Within HISS, strontium tungstate in P2/c is found to have a computed smallest direct gap of 5.760 eV. A (11-20)-oriented surface of HgZnSeTe in P3m1 (8.6-Å-thick slab) was studied in HISS, where its computed smallest direct gap equals 2.061 eV. A (100)-oriented surface of zirconium titanate in P-421m (4.7-Å-thick slab) was studied in PBEsol, where its computed smallest direct gap equals 3.692 eV. In experiments on bulk ZrTiO4 (alloy, Pbcn), the band gap is 3.65 eV (diffuse reflectance at room temperature). Ba2SrIn2As4 (barium strontium indium arsenide) in C2/m was studied in HSE06, where its computed smallest direct gap equals 0.621 eV and its hole mass (harmonic mean over directions) equals 0.503 m_e. TlAsS2 in P-1 was studied in HSE12, where its computed smallest direct gap equals 2.135 eV. Experimentally, TlAsS2 (lorandite, P21/c) has a band gap of 1.8 eV. Within HSE06, a (11-20)-oriented surface of LuBiO2 (lutetium bismuth oxide) in R-3m (5.1-Å-thick slab) (remark: doubtful) is found to have a computed smallest direct gap of 0.958 eV. Within HSE06, a (010)-oriented surface of CsHO in Pnma (8.6-Å-thick slab) is found to have a computed smallest direct gap of 3.597 eV. A (100)-oriented surface of Ag3PTe4 in Pmn21 (13.0-Å-thick slab) was studied in HSE06, where its computed smallest direct gap equals 1.393 eV. SrAl2TiO6 (strontium aluminum titanium oxide) in C2/c was studied in AM05, where its computed smallest direct gap equals 4.089 eV. Within HSE06, a (010)-oriented surface of scandium(III) telluride in P21/m (4.1-Å-thick slab) is found to have a computed smallest direct gap of 2.150 eV. A 2D form of Mo2STe3 in C2/m (number of layers: 2) was studied in GW (G0W0@PBEsol), where its computed smallest direct gap equals 1.501 eV. Within HSE12s, a film with its surfaces parallel to the (100) planes of Ba2CdB2O6 (approximately 8 Å thick, with Pb on the outermost Ba sites) is found to have a computed smallest direct gap of 4.485 eV. A (010)-oriented surface of RbLiCdS2 (rubidium lithium cadmium sulfide) in C2/m (4.2-Å-thick slab) was studied in PBEsol, where its computed smallest direct gap equals 2.462 eV. GaSBr in Pmn21 was studied in r²SCAN+D3(BJ), where its computed smallest direct gap equals 2.692 eV. the Li-Sc-Pd-Sn compound LiScPdSn in F-43m was studied in MGGAC, where its computed smallest direct gap equals 0.897 eV. A (010)-oriented surface of Cd2HgO3 (cadmium mercury oxide) in Imm2 (21.7-Å-thick slab) was studied in HISS+SOC, where its computed smallest direct gap equals 1.166 eV. Within r2SCAN, a (11-20)-oriented surface of Cs4HgP2 (cesium mercury phosphide) in R-3m (9.2-Å-thick slab) is found to have a computed smallest direct gap of 0.724 eV. A (110)-oriented surface of Ba-Mg-Bi compound Ba2MgBi2 in Cmc21 (4.8-Å-thick slab) was studied in HSEsol, where its computed smallest direct gap equals 1.419 eV. USeO5 in P21/m was studied in HISS, where its computed smallest direct gap equals 5.208 eV and its hole mass (harmonic mean over directions) equals 3.061 m_e. Within HISS, the (111) surface of Cs2CeCl6 in Fm-3m (12.2 Å film) is found to have a computed smallest direct gap of 4.020 eV. Within PBEsol, a (11-20)-oriented surface of cesium hexafluoroplatinate(IV) in P-3m1 (9.3-Å-thick slab) is found to have a computed smallest direct gap of 2.144 eV. Ga5NPAs3 in Imm2 was studied in HISS, where its computed smallest direct gap equals 1.197 eV. InGa4P4Sb in Imm2 was studied in r²SCAN+SOC, where its computed smallest direct gap equals 0.500 eV. Within MGGAC, ScGeBiTe4 in R3m is found to have a computed smallest direct gap of 1.050 eV.